How well do first-principles methods describe C4H8CuF2N2O2 (P21/c)?

Volume: calculated: r2SCAN+rVV10 8.95 Å³/atom | lab: 9.85 Å³/atom (298 K, diffraction)